crystal & symmetry & system & theory & remark & result & measured \\
\hline
triclinic SrCu2AsF8 & #2 & - & r²SCAN & - & spin polarisation near the Fermi level -100 %; largest spin moment on one atom 0.427 μB & - \\
hexagonal Hf2CrN & #194 & - & HSE06 & not the ground state & net magnetic moment 0.71 μB/atom & - \\
orthorhombic In2CuCrS4 & #38 & - & MACE-MPA-0 (machine-learned potential) & without LO-TO splitting & highest zone-center phonon frequency 262 cm-1 & - \\
orthorhombic YIrGe2 & #63 & - & HSE06 & - & volume 19.3 Å³/atom & - \\
orthorhombic TaSi3C4 & #38 & at 6 GPa & GFN1-xTB (tight binding) & - & volume 11.6 Å³/atom & - \\
triclinic In2GaBNP3 & #1 & -2% biaxial strain in the (010) plane & r²SCAN & - & volume 17.1 Å³/atom & - \\
monoclinic SrSbO3 & #12 & - & mBJ & - & mean electron effective mass 0.35 m_e & - \\
orthorhombic ordered Ta0.5Nb0.5NiSi & #31 & at 12 GPa & HSE06 & - & theoretical band gap 0.00 eV & - \\
In2Si2P3Br3 & - & atomically thin sheet & N12-SX & - & theoretical smallest direct gap 2.531 eV & - \\
cubic VSi4 & #229 & - & r²SCAN & - & density 3.422 g/cm³; mean distance to the nearest neighbour 2.343 Å; lattice constant a 5.411 Å; mean distance from the Si site to its 2 nearest neighbours 2.343 Å & - \\
monoclinic C5H8F4N2O & #15 & - & r²SCAN+D3(BJ) & doubtful & hole mass (harmonic mean over directions) 8.216 m_e & - \\
rhombohedral CsBrI6 & #166 & - & HSE06 & - & theoretical band gap 1.68 eV & - \\
monoclinic Ti2CoAl5 & #12 & - & PET-OMat-S (machine-learned potential) & - & lowest optical phonon at the zone centre (negative if imaginary) -55.63 cm⁻¹ & - \\
rhombohedral NaFeF6 & #148 & - & r²SCAN & - & volume 11.7 Å³/atom & - \\
Li2HgGeS2Se2 & Fmm2 & -2% biaxial strain in the (001) plane & GW (G₀W₀@HSE06) & - & theoretical smallest direct gap 2.932 eV & - \\
demicheleite-(Br) (bismuth sulfobromide) & - & - & HSE06@PBE & - & theoretical smallest direct gap 2.819 eV & BiSBr (Pnma): smallest direct gap = 2.25 eV (nanostructure, optical absorption) \\
CsCl-type cobalt monosilicide & #221 & -4.5% biaxial strain in the (001) plane, other dimensions held & r²SCAN-L & - & density of states within about 0.2 eV of the Fermi level 0.494 states/eV per atom; mean Fermi velocity 3.543 10⁵ m/s; spin polarisation near the Fermi level -42.46 %; largest spin moment on one atom 0.576 μB; energy relative to the unstrained cell 63.55 meV/atom; mean in-plane stress, positive in tension -22.96 GPa & - \\
carbon dioxide phase III & - & at 6 GPa & LDA & - & theoretical band gap 6.22 eV & - \\
monoclinic Cu3AgGa2Al2Te8 & #5 & - & TASK & - & theoretical smallest direct gap 0.841 eV & - \\
Cr2BiTe6 & P-31m & - & PBEsol & - & formation energy -0.10 eV/atom & - \\
Sr3PbO4 & Pm-3m & - & TASK & - & hole mass (harmonic mean over directions) 0.210 m_e & - \\
hexagonal PbRhO3 & #194 & - & MS-B86bl & doubtful: it includes the strain energy of another functional's geometry & formation energy -0.62 eV/atom & - \\
tetragonal CaZr2Mo & #123 & - & PBEsol+DMFT & - & largest lasting moment of a d shell in the paramagnet 0.098 μB; largest instantaneous moment of a d shell 1.718 μB; mass enhancement of the quasiparticles 1.036 & - \\
monoclinic Ba2Ag2TiSe4S & #8 & - & PET-OMAD-S (machine-learned potential) & - & formation energy -1.17 eV/atom & - \\
Hg3Zn3Se4Te2 & Cm & -1.6% biaxial strain in the (100) plane & PET-MAD-S 1.6+D3(BJ) (machine-learned potential) & - & energy relative to the unstrained cell 3.248 meV/atom; mean in-plane stress, positive in tension -1.170 GPa & - \\
AgZn5 & Cmmm & - & HSE12s & - & theoretical band gap 0.00 eV & - \\
C40 tantalum disilicide & #181 & +0.75% biaxial strain in the (0001) plane & r²SCAN & - & volume 14.6 Å³/atom & unstrained TaSi2 (P6422): volume = 14.47 Å³/atom (diffraction) \\
monoclinic K2Zr2O5 & #12 & on the lattice of K2Ti2O5 & B3LYP & - & onset of strong absorption (10 per μm) 6.683 eV; reflectance at 589 nm 8.262 %; refractive index at 589 nm 1.807; extinction coefficient at 589 nm 0.000; refractive index at 193 nm 2.262; extinction coefficient at 193 nm 0.069 & - \\
tetragonal TiRh4Zn2Ge & #107 & - & PBEsol & - & formation energy -0.68 eV/atom & - \\
rhombohedral ordered Cd0.625Zn0.375Se0.75Te0.25 & #160 & - & Stillinger-Weber (force field) & - & shear modulus (Hill average) 26.28 GPa; Young's modulus (Hill average) 68.16 GPa; elastic constant C11 97.01 GPa; elastic constant C12 39.88 GPa; elastic constant C13 34.28 GPa; elastic constant C33 92.76 GPa & - \\
Pd3GeSe5 & R3 & - & r²SCAN & - & formation energy -0.26 eV/atom & - \\
cubic LiHfRhGe & #216 & - & vdW-DF-C09 & - & shear modulus (Hill average) 67.84 GPa; Young's modulus (Hill average) 176.7 GPa; elastic constant C11 196.3 GPa; elastic constant C12 125.2 GPa; elastic constant C44 104.4 GPa & - \\